Simulation summary

We ran mTASK on Sr2CaIn2As4 (C2/m) and found that its computed band gap is 0.72 eV.
We ran hybrid DFT (HSE06) on Sc5PtIn4 (P4/mmm) (remark: doubtful: it includes the strain energy of another functional's geometry) and found that its energy of formation is -0.69 eV per atom.
When the (100) surface plane of NaH3ZnO3 (P4_2bc) (d_slab = 10.7 Å) is calculated with HSEsol, the computed band gap is 4.30 eV.
We ran DFT (PBEsol) on Ga_Au (11-fold site) in CoAu2In2 (P3m1) (1 out of 12) and found that its substitution energy is 0.23 eV.
When a neutral Bi vacancy in RhBi4 (C2/m) (30-atom cell, Rh-rich) is calculated with PET-OMAD-S (machine-learned potential), the defect formation energy is 0.59 eV.
We ran MVS on neutral V_Cd (site 3 of 3) in CsLiCd3O4 (Cm) (cell size N_atoms = 27) and found that its net spin moment of the cell is 1.999 μB and its largest spin moment on one atom is 0.279 μB.
When P_Sn in half-Heusler TaCoSn (F-43m) (1 out of 8) is calculated with hybrid DFT (HSE06), the computed widest gap near the Fermi level is 1.199 eV and the computed gap between filled and empty levels is 0.000 eV.
We ran DFT (r2SCAN) on neutral O_i in SnGe6STe6 (Cm) (cell size N_atoms = 42) and found that its largest shift of a host atom is 0.991 Å.
We ran LDA (VWN) on Ir2Ni (Immm) and found that its density of states within about 0.2 eV of the Fermi level is 1.113 states/eV per atom and its mean Fermi velocity is 3.651 10⁵ m/s.
We ran hybrid DFT (HSE06) on the (100) surface of Cd5S3Te2 (Imm2) (8.6 Å film) and found that its surface energy is 0.27 J/m².
We ran MGGAC on Ba6IrO2 (C2/m) and found that its density of states within about 0.4 eV of the Fermi level is 0.671 states/eV per atom.
When ordered Hf0.5Ti0.5Mn2 (F-43m) is calculated with PBEsol+DMFT, the largest lasting moment of a d shell in the paramagnet is 0.864 μB and the largest instantaneous moment of a d shell is 2.221 μB.
We ran DFT (r2SCAN) on ZnGa2Se3Te (C2) and found that its energy of formation is -0.67 eV per atom.
When SrCa2MgAu4 (R-3m) is calculated with r²SCAN+D3(BJ)-ATM (remark: doubtful: it includes the strain energy of another functional's geometry), the energy of formation is -0.72 eV per atom.
When Pd3In (P6_3/mmc) is calculated with LAK, the density of states within about 0.4 eV of the Fermi level is 0.641 states/eV per atom.
When the (110) surface plane of La4YGa5 (P4/mmm) (d_slab = 5.2 Å) is calculated with DFT (PBEsol), the computed band gap is 0.00 eV.
We ran DFT (r2SCAN) on Sc_Sr in BaSr2S3 (Immm) (1 out of 10) and found that its lattice constant a is 4.301 Å, its lattice constant b is 6.138 Å, its lattice constant c is 12.99 Å, its mean distance from the doped site to its 6 nearest neighbours is 2.773 Å and its change in volume per atom is -3.061 %.
When a 2D form of Sn2ZrF8 (C2/m) (1 monolayer) is calculated with r²SCAN+rVV10, the ionization potential is 6.86 eV.
We ran PBEsol+DMFT on VOF (Pnma) and found that its largest lasting moment of a d shell in the paramagnet is 1.971 μB and its largest instantaneous moment of a d shell is 2.136 μB.
We ran DFT (PBEsol) on ordered Zr0.4Ti0.6N (Immm) and found that its bulk modulus is 279 GPa.
We ran DFT (r2SCAN) on neutral P_N (site 2 of 2) in In6N2PAs3 (P1) (24-atom supercell, referenced to the pure elements) and found that its defect formation energy is -1.34 eV.
When the (101) surface of Sr4IrAu (P4/mmm) (12.7 Å film) is calculated with DFT (LDA) (remark: doubtful: it includes the strain energy of another functional's geometry), the surface energy is 0.76 J/m².
We ran HSEsol on the (110) surface plane of Nb2Mo2CN3 (P2/m) (d_slab = 12.7 Å) and found that its density of states within about 0.2 eV of the Fermi level is 0.291 states/eV per atom.
When Fe_Sn in Sc2TiSnN (P4/mmm) (25% Fe-doped) is calculated with WC, the density of states within about 0.4 eV of the Fermi level is 0.666 states/eV per atom.
We ran DFT (r2SCAN) on neutral H_i in SrCoO6At (P312) (cell size N_atoms = 27) and found that its net spin moment of the cell is 1 μB.
We ran HISS on the (010) surface plane of Ba3SiI2 (Fddd) (d_slab = 3.5 Å) and found that its computed smallest direct gap is 0.986 eV.
When ordered Mg0.2Hg0.4Zn0.4Se (I-4m2) is calculated with MS-B86bl, the computed band gap is 0.67 eV.
When a (11-20) film of Y2PtTe (about 12 Å thick (on the ordered crystal's own axes)) is calculated with vdW-DF-C09 (remark: doubtful: the average over energy may be far from the value at the Fermi level itself, and can even change the other way), the density of states within about 0.2 eV of the Fermi level is 0.380 states/eV per atom.
We ran DFT (r2SCAN) on GeO2 (C2/m) and found that its volume is 9.8 Å³ per atom. Experiment gives GeO2 (P42/mnm) a volume of 9.22 Å³/atom (diffraction).
When Cd_In in InGa5P6 (R3) (1 out of 4) is calculated with DFT (r2SCAN), the computed widest gap near the Fermi level is 1.570 eV and the computed gap between filled and empty levels is 0.000 eV.
When neutral Ca_i in ordered Ba0.25Ca0.75Se (P6_3/mmc) (cell size N_atoms = 48) is calculated with DFT (r2SCAN) (remark: doubtful), the net spin moment of the cell is 1.994 μB.
We ran DFT (r2SCAN) on Ba4MgAgSn4 (Cm) and found that its density of states within about 0.4 eV of the Fermi level is 0.432 states/eV per atom.